Computed values

Within HSE06, Nb2Sn3Ge in Fdd2 is found to have a calculated band-gap energy of 0.00 eV.
Within r²SCAN, Fe$_3$GeO$_4$ in I$\bar{4}$2m, no. 121 (under 3 GPa) (remark: not the ground state) is found to have a calculated band-gap energy of 0.00 eV.
Within LAK, monoclinic Ta4MoRuC2N4 in Cm, No. 8 (+0.5% biaxial strain in the (001) plane) is found to have a calculated band-gap energy of 0.00 eV.
Within r²SCAN+rVV10, 2H-WTe2 in P63/mmc (on the lattice of ReTe2) is found to have a calculated band-gap energy of 0.27 eV. Measurements on WTe2 (Pmn21) find a band gap of 0.07 eV (nanostructure, 1 layer, micro-focus laser ARPES at 30-40 K).